Calculated properties

MnNi5 (Cmmm, no. 65)
functional: r2SCAN
remark: without LO-TO splitting
top zone-centre optical mode: 289 cm⁻¹

Ga2Al3O8 (C2/m, no. 12), +2% (010) biaxial strain
functional: PBEsol
remark: without LO-TO splitting
top zone-centre optical mode: 731 cm⁻¹

normal spinel MgAl2O4, uniaxially strained by +2.4% along [111], zero transverse strain
functional: PBEsol
remark: without LO-TO splitting
top zone-centre optical mode: 722 cm⁻¹
experiment: unstrained MgAl2O4 (cubic spinel, Fd-3m): highest zone-centre phonon = 782 cm⁻¹ (single crystal, Raman spectroscopy)

Ba2As (I4/mmm), -1.5% biaxial strain in the (100) plane
functional: r2SCAN
remark: without LO-TO splitting
top zone-centre optical mode: 147 cm⁻¹

Hg2Zn4TeSSe4 (C2)
functional: HSE06
remark: without LO-TO splitting
top zone-centre optical mode: 284 cm⁻¹

TiNiSi4 (R-3m, no. 166), uniaxially strained by +1.5% along [11-20], zero transverse strain
functional: PET-OMat-S (machine-learned potential)
remark: without LO-TO splitting
top zone-centre optical mode: 384 cm⁻¹

CuSiO3 (R-3, no. 148)
functional: PBEsol
remark: without LO-TO splitting
top zone-centre optical mode: 743 cm⁻¹

GaPbIO6 (P312)
functional: BLYP
remark: without LO-TO splitting
top zone-centre optical mode: 617 cm⁻¹

FrK4Br5 (Immm, no. 71), +1.2% [010] uniaxial strain
functional: PBEsol
remark: without LO-TO splitting
top zone-centre optical mode: 139 cm⁻¹

Ru4NiAu (P4/mmm, no. 123)
functional: r2SCAN
remark: without LO-TO splitting
top zone-centre optical mode: 256 cm⁻¹

LaNiRuSi2 (I-4m2, no. 119), lattice fixed to that of LaNiRuGe2
functional: HSE06
remark: without LO-TO splitting
top zone-centre optical mode: 361 cm⁻¹

TiRu2Sb (P4/mmm)
functional: PET-MAD-S 1.6 (machine-learned potential)
remark: without LO-TO splitting
top zone-centre optical mode: 227 cm⁻¹

TiWS2Te2 (P3m1)
functional: rVV10
remark: without LO-TO splitting
top zone-centre optical mode: 371 cm⁻¹

AlNbO4 (F-43m, no. 216)
functional: r2SCAN
remark: without LO-TO splitting
top zone-centre optical mode: 1043 cm⁻¹

BaSrYAsO6 (F-43m, no. 216)
functional: r2SCAN
remark: without LO-TO splitting
top zone-centre optical mode: 775 cm⁻¹

Rb2SnBr6 (I4/m, no. 87)
functional: r2SCAN
remark: without LO-TO splitting
top zone-centre optical mode: 212 cm⁻¹

BaMgTl2Cl6 (R-3, no. 148)
functional: PBEsol
remark: without LO-TO splitting
top zone-centre optical mode: 260 cm⁻¹

Pb2CdSn2S5 (R-3m, no. 166), -1.5% (0001) biaxial strain
functional: r2SCAN
remark: without LO-TO splitting
top zone-centre optical mode: 247 cm⁻¹

CdSn4O5 (I-4m2, no. 119)
functional: PBEsol
remark: without LO-TO splitting
top zone-centre optical mode: 357 cm⁻¹

Ni4Au (R-3m), at 2 GPa
functional: PBEsol
remark: without LO-TO splitting
top zone-centre optical mode: 299 cm⁻¹

AlBiO3 (C2/m), +1% biaxial strain in the (001) plane
functional: HSE06
remark: without LO-TO splitting
top zone-centre optical mode: 658 cm⁻¹

YSc4GaN6 (P-3m1, no. 164)
functional: LDA
remark: without LO-TO splitting
top zone-centre optical mode: 651 cm⁻¹

Ag2HfCl6 (R-3)
functional: r2SCAN
remark: without LO-TO splitting
top zone-centre optical mode: 330 cm⁻¹

Heusler Co2MnGa (Fm-3m, no. 225), +1.5% [111] uniaxial strain
functional: PET-OMat-S (machine-learned potential)
remark: without LO-TO splitting
top zone-centre optical mode: 260 cm⁻¹
experiment: Co2MnGa (Fm-3m): highest zone-centre phonon = 260 cm⁻¹ (film, room-temperature infrared reflectance and transmittance)